Calculated properties

| compound | symmetry | functional | remark | volume per atom [A^3/atom] | experimental value |
|---|---|---|---|---|---|
| Al2BN3 | Amm2 | rVV10 | - | 11.7 | - |
| Tc3Co | Pm-3m | MACE-MPA-0 (machine-learned potential) | - | 13.5 | - |
| CsCl-type CoAl | - | r2SCAN | - | 11.3 | - |
| AlIn2Li4As | C2/m | PBEsol | - | 17.5 | - |
| wurtzite zinc(II) sulfide | P6_3mc | PET-MAD-S 1.6 (machine-learned potential) | - | 19.6 | volume 19.81 Å³/atom (diffraction) |
| MoGeSi | I4mm | SevenNet-0 (machine-learned potential) | - | 14.4 | - |
| B2 RuAl | Pm-3m | PBEsol | - | 13.2 | volume 13.39 Å³/atom (diffraction) |
| La2OSe2 | P2_1/c | PBEsol | - | 23.8 | - |
| SnNaS2 | R-3m | PBEsol | - | 21.7 | - |
| ordered In0.5Al0.5Sb | P3m1 | MACE-MPA-0 (machine-learned potential) | - | 33.0 | - |
| cubic cesium lead tribromide | - | r2SCAN | - | 41.8 | volume 40.45 Å³/atom (diffraction) |
| Pb2MoZrHf2 | Immm | PET-MAD-S 1.6 (machine-learned potential) | doubtful: it relaxed to a cell whose proportions differ from the given one's by over 8% | 22.2 | - |
| InGaZnO4 (IGZO) | R3m | LDA+U | - | 11.3 | - |
| NbTaTiC3 | Imm2 | PBE | - | 10.9 | - |
| K2PbSiTe4 | C2/m | PBE | - | 34.3 | - |
| L12 Fe3Pt | Pm-3m | MEAM (force field) | - | 12.6 | volume 12.97 Å³/atom (diffraction) |
| Li6Sb2Se3S3 | P1 | PBE | - | 22.2 | - |
| SrTiO3 (strontium titanium oxide) | R3m | SevenNet-0+D3(BJ) (machine-learned potential) | - | 12.0 | SrTiO3 (Pm-3m): volume 11.85 Å³/atom (diffraction) |
| Al2Ru4TaTi | P4/mmm | PBE | - | 14.4 | - |
| Ga10Sb7PAs2 | Pm | PET-MAD-S 1.6 (machine-learned potential) | - | 26.7 | - |
| Ta2LiNaO6 | R3 | SevenNet-l3i5 (machine-learned potential) | - | 11.7 | - |
| Ga3AlSbAs3 | R3m | r2SCAN | - | 24.3 | - |
| Heusler TiAlCo2 | Fm-3m | MACE-MPA-0 (machine-learned potential) | - | 12.4 | - |
| ZrTaB2 | R-3m | PET-MAD-S 1.6 (machine-learned potential) | - | 13.4 | - |
| Sc2AgNaTe2Se2 | P4/mmm | PBE | - | 24.3 | - |
| Sc3Al2InN6 | Cm | PBEsol | - | 10.5 | - |
| Sn2Rb2O3 | R-3m | PBE | - | 24.6 | volume 23.07 Å³/atom (diffraction) |
| Cd8SeSTe6 | Cm | PBEsol | - | 32.1 | - |
| ordered Hf0.5Ti0.5C | R-3m | PET-MAD-S 1.6 (machine-learned potential) | - | 11.4 | - |
| TiZr2HfO8 | C222 | LDA+U | - | 13.2 | - |
| AlInAsSb | R3m | PET-MAD-S 1.6 (machine-learned potential) | - | 23.1 | - |
| Nb3AsP2 | Cm | PBEsol | - | 16.1 | - |